DFT results

Formula  Space group  System  Functional  Remark  Result  experiment
MgCdTeSe  R3m  Li on Mg's site  DD-RSH-CAM  -  acceptor level (−/0) above Ev 0.11 eV; acceptor level (−/0) below Ec 2.24 eV  -
Ag₂HgSnS₄  I4̄2m  paired Ag-on-Hg and Hg-on-Ag antisites, charge: 0  r2SCAN+rVV10  -  antisite pair formation energy (nearby sites) 0.18 eV  -
diamond cubic Si  Fd-3m  Ge on Si's site next to interstitial Fe  HSE06  shallow levels aren't counted  max. stable charge state 1 e; q_min (most negative stable charge) 0 e  -
Ba₃Al₂F₁₂  Pnnm  F interstitial  HSE06  -  donor level (0/+) above Ev 1.22 eV; donor level (0/+) below Ec 7.99 eV; acceptor level (−/0) above Ev 2.33 eV; acceptor level (−/0) below Ec 6.88 eV  -
Ba₂ZnS₃  Pnma  -  r2SCAN+rVV10  -  atomic volume 26 Å^3/atom  volume 26.74 Å³/atom (diffraction)
Ba2GaSbS5  Pnma  (100) surface, ending in S over Sb, from the bulk band edges  HSE06  -  VBM depth below vacuum 6.5 eV  -
hexagonal lanthanum oxide  -  substitutional Sr on the La site paired with substitutional Si on the La site  PBE0  the host may rearrange around Si_La–Sr_La(+2)  double donor level (+/2+) above Ev 1.06 eV  -
CuMnHfSe₄  Imma  (011)-oriented surface, terminated by a half layer of Mn, with Cu beneath  r2SCAN  -  γ_surf 0.4 J/m2  -
BaSr4O5  C2/m  (101) surface, ending in BaSr4O5 over BaSr4O5, from the bulk band edges  r2SCAN  -  E_vac − E_CBM 0.5 eV  -
A15 Nb₃Ga  -  (110)-oriented surface, Nb-terminated, with Nb and Nb beneath  r2SCAN  -  work function φ 3.6 eV  -
chalcopyrite silver gallium selenide  -  H interstitial defect  r2SCAN with HSE06 band edges  -  transition level (−/+) above Ev 1.23 eV; transition level (−/+) below Ec 0.17 eV  -
strontium sulfide (SrS)  Pm3̄m  (211)-oriented surface, SrS-terminated, with SrS beneath, from the bulk band edges  HSE06  -  E_vac − E_CBM 1.7 eV  -
Mg₂ZnTe₃  Cc  Mg monovacancy, Wyckoff site 4a, (x, y, z) = (0, 0.08, 0), atomic chemical potentials minimizing the defect formation energy  r2SCAN+rVV10 with HSE06 band edges  -  formation energy for EF in the middle of the band gap 1.04 eV  -
Ru₆ZnSi₅  Immm  (011)-oriented surface, terminated by a half layer of Zn, with Ru beneath  r2SCAN  -  mean tensile surface stress (τ11 + τ22)/2 2.4 N/m  -
CaF2  -  In migration by the vacancy mechanism, fluorite-type, on Ca's site, paired with a vacancy of Ca, charge -1  RPA+ on HSE06's orbitals  this method missed its lab check  migration barrier in all three dimensions 2.44 eV  -
La₅RuPb₃  P6₃/mcm  (112̄0)-oriented surface, La-terminated, with 2 Pb beneath  r2SCAN  -  γ_surf 0.8 J/m2  -